Calculated properties

1. MnLi2Na4Cl8 (I4/mmm): RPBE max. atomic spin moment ms 4.370 Bohr magnetons
2. Sn2TiS6 (P-3m1), substitutional vanadium impurity at the Ti site, on 1 of 4 sublattice sites: PBE+D3(BJ) max. atomic spin moment ms 1.016 Bohr magnetons
3. ordered W0.75Mo0.25O3 (Pmm2), neutral H interstitial, supercell size: 32 atoms: PBE (remark: doubtful) max. atomic spin moment ms 0.377 Bohr magnetons
4. HfSe2, neutral Se vacancy in a sheet, supercell size: 36 atoms: PBEsol+D3(BJ)-ATM max. atomic spin moment ms 0.000 Bohr magnetons
5. (110) NiCoMn2 surface (P4/mmm), 4.0 Å slab: PBEsol max. atomic spin moment ms 3.223 Bohr magnetons
6. Ag2ReCl6 (R-3): PBE (remark: not the ground state) max. atomic spin moment ms 2.509 Bohr magnetons
7. ZnCdMgO3 (Cmc21), substitutional N impurity at the O site (next to 1 Cd, 1 Mg and 2 Zn), 8.33% N substitution: PBE (remark: doubtful) max. atomic spin moment ms 0.449 Bohr magnetons
8. Si5GeN8 (Pm), neutral N vacancy (site 7 of 8), 42-atom cell: r²SCAN+rVV10 max. atomic spin moment ms 0.072 Bohr magnetons
9. Cu2MnGeS4 (Pmn21): rSCAN max. atomic spin moment ms 4.219 Bohr magnetons; vs experiment: ordered moment = 4.3 μB (for Mn, neutron diffraction)
10. Cs2MnHF5 (I4mm): revPBE max. atomic spin moment ms 2.798 Bohr magnetons
11. SnMnCu2S4 (Fmm2): HSE06 max. atomic spin moment ms 4.253 Bohr magnetons; vs experiment: SnMnCu2S4 (I-42m): ordered moment = 4.28 μB (single crystal, for Mn, 2 K, single-crystal neutron diffraction)
12. ordered FeAl0.5Ga0.5F5 (C2/m): PBE+D2 max. atomic spin moment ms 3.321 Bohr magnetons